vdW-DF2 predicts that zirconium chloride (ZrCl3) (space group P63/mcm) has an E_form of -2.03 eV atom⁻¹. As measured, ZrCl3 (trigonal, P-3m1) has a formation enthalpy of -714.2 kJ/mol (298 K).
r2SCAN-L predicts that monoclinic Ga2S3 (space group Cc) has an E_form of -0.78 eV atom⁻¹. Measurements on it find a formation enthalpy of -122.8 kcal/mol (298 K).
PBE0 predicts that erbium aluminum garnet (Al5Er3O12) has an E_form of -3.46 eV atom⁻¹.
DFT (PBE) gives uranium silicide (USi3) (space group Pm-3m) an E_form of -0.38 eV atom⁻¹. Measurements on it find a formation enthalpy of -130.5 kJ/mol (cubic, 298 K).
MS2 predicts that scheelite-type CaMoO4 (space group I41/a) has an E_form of -2.59 eV atom⁻¹. When CaMoO4 (I41/a) is measured, the formation enthalpy is -1546 kJ/mol (tetragonal, 298 K).
PBE0 predicts that half-Heusler FeNbSb has an E_form of -0.06 eV atom⁻¹.
revPBE+D3 gives SmPO4 (space group P21/c) an E_form of -2.96 eV atom⁻¹. When it is measured, the formation enthalpy is -1966 kJ/mol (monazite, powder, 298.15 K, high temperature drop solution calorimetry).
r2SCAN meta-GGA predicts that brown phase BaCuNd2O5 has an E_form of -2.86 eV atom⁻¹.
MS2 predicts that chalcopyrite CdGeP2 (space group I-42d) has an E_form of -0.10 eV atom⁻¹. In experiments on it, the formation enthalpy is -97.2 kJ/mol.
BLYP predicts that RbTiO(PO4) (space group Pna21) has an E_form of -2.66 eV atom⁻¹.
DFT-LDA predicts that In2Te3 (space group Imm2) has an E_form of -0.24 eV atom⁻¹. Measurements on In2Te3 (F-43m) find a formation enthalpy of -47 kcal/mol (298 K).
DFT (PBE) gives Li2CdGeS4 (space group Pmn21) an E_form of -0.87 eV atom⁻¹.
rVV10 predicts that Pt2Si (space group I4/mmm) has an E_form of -0.62 eV atom⁻¹. Experimentally, it has a formation enthalpy of -190 kJ/mol (298.15 K, calorimetry).
HSE06 hybrid DFT gives Ba3GeS5 (space group Pnma) an E_form of -1.77 eV atom⁻¹.
LAK gives BiClTe (space group P63mc) an E_form of -0.71 eV atom⁻¹. Experiment gives BiClTe (P63mc) a formation enthalpy of -165.2 kJ/mol, or -0.5709 eV/atom (298 K, from decomposition vapour pressure data).
HSE06 hybrid DFT predicts that gallium phosphide (GaP) has an E_form of -0.52 eV atom⁻¹. As measured, it has a formation enthalpy of -102 kJ/mol, or -0.529 eV/atom (cubic).
revPBE predicts that hexagonal perovskite Ba5O15Ta4 has an E_form of -2.86 eV atom⁻¹.
DFT (PBEsol) gives NiO4S (space group Cmcm) an E_form of -1.19 eV atom⁻¹. As measured, it has a formation enthalpy of -891 kJ/mol.
HSE06, corrected for spin-orbit coupling predicts that rhenium oxide (Re2O7) (space group P212121) (remark: it relaxed far from the starting structure) has an E_form of -1.43 eV atom⁻¹. Measurements on it find a formation enthalpy of -1240.1 kJ/mol (298 K).
SCAN gives intermetallic YGa (space group Cmcm) an E_form of -0.78 eV atom⁻¹. When it is measured, the formation enthalpy is -140 kJ/mol (powder, high-temperature direct synthesis calorimetry).
HSE06+D3 gives GeS3Sn (space group P21/c) an E_form of -0.46 eV atom⁻¹.
PBE0 predicts that intermetallic Zr3Al (space group Pm-3m) has an E_form of -0.28 eV atom⁻¹.
LAK gives orthorhombic Ba2O4Si an E_form of -3.25 eV atom⁻¹. Experiment gives it a formation enthalpy of -2272.3 kJ/mol (orthorhombic, 298 K).
revPBE+D3 predicts that δ-AlHO2 (space group Pmn21) has an E_form of -2.25 eV atom⁻¹. Experimentally, Al2O3(H2O) (boehmite, Cmcm) has a formation enthalpy of -1974.8 kJ/mol, or -2.5584 eV/atom (298 K).